DFT results

When rhombohedral In<sub>2</sub>B<sub>3</sub>PSb<sub>4</sub> (space group R3m) is calculated with PET-OMat-S (machine-learned potential) (remark: without LO-TO splitting), the maximum zone-center phonon frequency (no LO-TO splitting) is 705 cm^-1.
We ran rigid-ion Morse (force field) on rhombohedral BaAl<sub>2</sub>TiO<sub>6</sub> (space group R32) (remark: without LO-TO splitting) and found that its maximum zone-center phonon frequency (no LO-TO splitting) is 847 cm^-1.
When spinel ZnCr<sub>2</sub>S<sub>4</sub> (space group Fd-3m) (-1.5% uniaxial strain along [001], other dimensions held) is calculated with DFT-PBE (remark: without LO-TO splitting), the maximum zone-center phonon frequency (no LO-TO splitting) is 374 cm^-1.
When Bi2RuAlO6 (space group R-3) is calculated with MACE-MPA-0 (machine-learned potential) (remark: without LO-TO splitting), the maximum zone-center phonon frequency (no LO-TO splitting) is 578 cm^-1.
When tetragonal Al<sub>2</sub>AsSb (space group P-4m2) (+1% biaxial strain in the (001) plane) is calculated with MACE-MPA-0 (machine-learned potential) (remark: without LO-TO splitting), the maximum zone-center phonon frequency (no LO-TO splitting) is 305 cm^-1.
When trigonal TiMoN<sub>2</sub> (space group P-3m1) is calculated with DFT-PBEsol (remark: without LO-TO splitting), the maximum zone-center phonon frequency (no LO-TO splitting) is 623 cm^-1.
When an atomically thin sheet of WSSe (-1.2% biaxial strain in its plane) is calculated with DFT-PBE (remark: without LO-TO splitting), the maximum zone-center phonon frequency (no LO-TO splitting) is 416 cm^-1.
When hcp Cu (space group P63/mmc) (-2% biaxial strain in the (0001) plane) is calculated with PET-OMAD-S (machine-learned potential) (remark: without LO-TO splitting), the maximum zone-center phonon frequency (no LO-TO splitting) is 255 cm^-1.
When tetragonal PbGeC<sub>2</sub> (space group P-4m2) (-2% uniaxial strain along [110]) is calculated with PBE+D3 (remark: without LO-TO splitting), the maximum zone-center phonon frequency (no LO-TO splitting) is 626 cm^-1.
We ran PET-OMat-S (machine-learned potential) on orthorhombic Sn<sub>2</sub>FeNbO<sub>6</sub> (space group Amm2) (remark: without LO-TO splitting) and found that its maximum zone-center phonon frequency (no LO-TO splitting) is 690 cm^-1.
When hexagonal MgO (space group P6<sub>3</sub>mc) is calculated with MACE-MPA-0+D3(BJ) (machine-learned potential) (remark: without LO-TO splitting), the maximum zone-center phonon frequency (no LO-TO splitting) is 630 cm^-1. In the lab, MgO (rocksalt, Fm-3m) shows a highest zone-centre phonon of 396 cm⁻¹ (single crystal, 300 K, infrared spectroscopic ellipsometry).
We ran DFT-PBEsol on α-B (remark: without LO-TO splitting) and found that its maximum zone-center phonon frequency (no LO-TO splitting) is 1183 cm^-1.
When anatase-type ZrO<sub>2</sub> (+1% biaxial strain in the (001) plane) is calculated with DFT-PBEsol (remark: without LO-TO splitting), the maximum zone-center phonon frequency (no LO-TO splitting) is 592 cm^-1. In experiments on unstrained ZrO2 (monoclinic, P21/c), the highest zone-centre phonon is 757 cm⁻¹ (highest Raman-active mode, Raman spectroscopy).
We ran DFT-r2SCAN on tetragonal Th<sub>2</sub>Ag (space group I4/mcm) (remark: without LO-TO splitting) and found that its maximum zone-center phonon frequency (no LO-TO splitting) is 149 cm^-1.
We ran PBE+D3(BJ) on Sb2Te3 (space group R-3m) (at 8 GPa) (remark: without LO-TO splitting) and found that its maximum zone-center phonon frequency (no LO-TO splitting) is 191 cm^-1. When Sb2Te3 (rhombohedral, R-3m) at ambient pressure is measured, the highest zone-centre phonon is 165 cm⁻¹ (Raman spectroscopy).
When tetragonal ZnCu<sub>2</sub>P<sub>2</sub> (space group I4/mmm) is calculated with MACE-MPA-0 (machine-learned potential) (remark: without LO-TO splitting), the maximum zone-center phonon frequency (no LO-TO splitting) is 468 cm^-1.